Simulation summary

orthorhombic Mn3Sn2V3 (Amm2, #38) by r2SCAN meta-GGA (remark: doubtful) → calculated bandgap energy 0.00 eV
tetragonal ordered PbS0.5Se0.5 (P4/nmm, #129), -2.4% strain applied along the [001] axis by DFT-LDA → calculated bandgap energy 0.19 eV [observed: unstrained PbS0.5Se0.5 (alloy, Fm-3m): band gap = 0.33 eV (300 K)]
tetragonal SnTe4Zr (I-4, #82) by DFT-LDA → enthalpy of formation -0.24 eV/atom
monoclinic CdO6Sn5 (Cm, #8) by rVV10 (remark: doubtful: it includes the strain energy of another functional's geometry) → enthalpy of formation -1.37 eV/atom
trigonal SSeTi (P-3m1, #164), +1.6% strain applied along the [11-20] axis by PBE+D3(BJ) → mean ε_trans -0.303 %
Be2C (Fm-3m), +1.6% biaxial strain in the (110) plane by DFT (PBEsol) → static dielectric constant κ 15.3
orthorhombic MnO4W (Cmmm, #65) by DFT (PBE) → magnetization M 0.74 Bohr magnetons per atom
TiGeO4 (P-4m2), at 2 GPa by DFT (PBE) → relative volume change -1.944 %
monoclinic CdO3Zn2 (Cm, #8) by HSE06@PBE → calculated bandgap energy 1.77 eV
Mg3PAs (Pmm2), +2% biaxial strain in the (001) plane by DFT (PBEsol) (remark: without LO-TO splitting) → maximum zone-center phonon frequency (no LO-TO splitting) 361 1/cm
HfZrTi2O8 (Cmm2) by r2SCAN meta-GGA → a-axis length 6.674 Å, length of lattice vector b 6.687 Å, cell length c 6.204 Å, mass density 5.919 g/cm³, mean nearest-neighbor separation 1.976 Å, minimum first-shell distance around Zr 2.079 Å
orthorhombic AlCoIrTi (Pmmm, #47) by MACE-MPA-0 (machine-learned potential) → bulk modulus K 214 GPa
rhombohedral In3O6Sc (R3, #146), at the lattice parameters of In3GaO6 by revPBE → electron band mass 0.28 m_0
SnZnTe2, sheet, +3% biaxial strain in its plane by DFT (PBEsol) (remark: without LO-TO splitting) → maximum zone-center phonon frequency (no LO-TO splitting) 197 1/cm
rhombohedral IMn2P (R-3m, #166), at the lattice parameters of Mn2PBr by DFT (PBEsol) → mean nearest-neighbor separation 2.419 Å, avg. NN distance at the I site (6 neighbors) 2.920 Å
B2 platinum manganese by DFT (PBEsol) (remark: not the ground state) → magnetization M 2.20 Bohr magnetons per atom
Al4TeSeS2 (P3m1), +1.5% biaxial strain in the (0001) plane, other dimensions held by SevenNet-l3i5+D3(BJ) (machine-learned potential) → E(ε) − E(0) 3.587 meV per atom, ⟨σ∥⟩ (tension positive) 1.511 GPa
ScTaO4 (Pc) by DFT (PBEsol) → minimum optical phonon frequency ω_min at the Γ point (imaginary modes negative) 130.8 1/cm, orientationally averaged electronic relative permittivity εr,∞ 5.623, orientationally averaged refractive index in the long-wavelength limit 2.371
monoclinic Ca2MoO8W (C2, #5), -1.2% strain applied along the [010] axis by DFT (PBE) → longest W–neighbour distance in the first coordination sphere 1.892 Å, mean ε_trans 0.342 %
rhombohedral silver antimony diselenide (AgSbSe2) (R-3m, #166), at the lattice parameters of AgAsSe2 by DFT-LDA → calculated bandgap energy 0.00 eV [observed: unstrained AgSbSe2 (Fm-3m): band gap = 0.58 eV (298 K)]
hexagonal Br6CeLa (P-6, #174), -1% strain applied along the [11-20] axis by DFT (PBE) → magnetization M 0.12 Bohr magnetons per atom
rhombohedral Al8BC5 (R-3m, #166), +0.8% strain applied along the [0001] axis by PET-OMat-S (machine-learned potential) → atomic volume 12.1 Å3/atom
TiWO5 (Amm2), +3% biaxial strain in the (010) plane by DFT-LDA → atomic volume 13.2 Å3/atom
ε-iron monosilicide by DFT (PBE) → atomic volume 11.0 Å3/atom
hexagonal CdGeIn2O6 (P-6m2, #187), at a pressure of 16 GPa by DFT (PBE) → relative volume change -10.72 %
trigonal C2Ge5Pb (P3m1, #156) by DFT-LDA → atomic volume 19.6 Å3/atom
Cu4In3ScO8 (C2/m), on the lattice of Cu4In3AlO8 by DFT-LDA → calculated bandgap energy 0.82 eV
orthorhombic AlCl2CrO2 (Pmm2, #25), -1.5% strain applied along the [010] axis by HSE06 hybrid DFT → calculated bandgap energy 3.48 eV
trigonal MnPtTe2 (P-3m1, #164), +0.75% strain applied along the [11-20] axis by DFT (PBE) → magnetization M 0.00 Bohr magnetons per atom
tetragonal La2MgO4 (I4/mmm, #139) by r2SCAN meta-GGA → electron band mass 0.56 m_0
tetragonal Co3Fe (P4/mmm, #123) by r2SCAN meta-GGA → enthalpy of formation -0.02 eV/atom
tetragonal BaO6Ru2Sr (P4/mmm, #123), under biaxial strain of -1.5% in the (001) plane by DFT (PBEsol) → electronic density of states near the Fermi level (within about 0.2 eV) 0.587 states/eV per atom, spin polarisation in the vicinity of the Fermi level 6.99 %, maximum site-projected spin moment 0.997 μB, ⟨σ∥⟩ (tension positive) -5.129 GPa